Calculated properties

Sr2C3 (#58) was studied in PBEsol+D3(BJ), where its calculated energy band gap equals 1.38 eV. CsMg2Cd2P3 (P4mm) was studied in PBEsol, where its bulk modulus B equals 33 GPa. Cd3BeS4 (#121) was studied in PBEsol, where its lowest optical-branch frequency at the BZ center (negative for an imaginary mode) equals 61.16 cm-1, its direction-averaged optical dielectric constant equals 6.160, its isotropically averaged refractive index n(λ → ∞) equals 2.482 and its extraordinary minus ordinary refractive index equals -0.024. Within TASK, Ga3AlP3N (Amm2) is found to have an effective mass of electrons of 0.23 mₑ. Zn5CdSSe5 (#8) (shear strain of +2.4% between the [001] and [010] directions) was studied in r2SCAN, where its calculated energy band gap equals 1.74 eV. Zn2CdMgSe4 (#160) was studied in r2SCAN+D3(BJ), where its formation energy per atom equals -0.94 eV atom⁻¹. AlPt (#62) was studied in rMS-RPBEl, where its formation energy per atom equals -1.00 eV atom⁻¹. Experiment gives AlPt (P213) a formation enthalpy of -1.036 eV/atom (quoted from the de Boer and Pretorius compilations). BiAlTe3 (P21/m) was studied in SOGGA, where its volume equals 35.4 Å³ per atom. Nb2Sc5O12 (#12) was studied in r2SCAN+D3(BJ), where its volume equals 11.5 Å³ per atom. Within MVS, Nb2Mg3O8 (#12) is found to have a calculated energy band gap of 5.12 eV. Within SCAN+rVV10, InHgAgS3 (#8) is found to have a formation energy per atom of -0.43 eV atom⁻¹. SrLa2Se4 (Fd-3m) was studied in HSE06, where its calculated minimum direct band gap equals 3.206 eV. NiCo2Sc3 (#123) was studied in r2SCAN, where its DOS near E_F (about ±0.4 eV) equals 0.410 states/eV per atom, its spin polarization P close to the Fermi level equals 26.02 %, its highest zone-center phonon frequency of the computed cell equals 287.2 cm-1 and its maximum spin magnetic moment on a single atom equals 1.170 Bohr magnetons. Within MS-PBEl, Zr2PdSb3 (P-4m2) is found to have a DOS near E_F (about ±0.2 eV) of 0.529 states/eV per atom. Ga3BP3Sb (Amm2) was studied in r2SCAN+D3(BJ) (remark: doubtful), where its direction-averaged optical dielectric constant equals 10.49 and its isotropically averaged refractive index n(λ → ∞) equals 3.239. Cd5MgS2Te4 (#156) (under an applied pressure of 3 GPa) was studied in PBEsol, where its volume equals 28.9 Å³ per atom. ZnMnGe (#129) was studied in optB88-vdW (remark: not the ground state), where its DOS near E_F (about ±0.2 eV) equals 0.615 states/eV per atom, its spin polarization P close to the Fermi level equals -31.23 % and its maximum spin magnetic moment on a single atom equals 2.299 Bohr magnetons. Within HSE06, γ-CuTi (biaxially strained by -2.4% in the (100) plane) is found to have a volume of 13.9 Å³ per atom. As measured, unstrained CuTi (P4/nmm) has a volume of 14.22 Å³/atom (diffraction). Al2PtNi (#119) was studied in HSEsol (remark: without LO-TO splitting), where its maximum zone-center phonon frequency (no LO-TO splitting) equals 382 cm-1. Within r2SCAN, VMnAl (I4mm) is found to have a formation energy per atom of -0.21 eV atom⁻¹. Within PET-OMat-S (machine-learned potential), RuTi2Si2 (#71) (biaxially strained by -0.8% in the (001) plane) is found to have a volume of 14.7 Å³ per atom. Within HSE06, rutile SnO2 (P42/mnm) (+1.6% uniaxial strain along [110]) is found to have a lowest optical-branch frequency at the BZ center (negative for an imaginary mode) of 136.3 cm-1. Within r2SCAN, In3AgLa2 (#156) (under an applied pressure of 3 GPa) is found to have a volume change of -4.691 %. Within SevenNet-0+D3(BJ) (machine-learned potential), AsFCl2 (#8) (under an applied pressure of 6 GPa) (remark: doubtful: it relaxed to a cell whose proportions differ from the given one's by over 8%; without LO-TO splitting) is found to have a maximum zone-center phonon frequency (no LO-TO splitting) of 489 cm-1.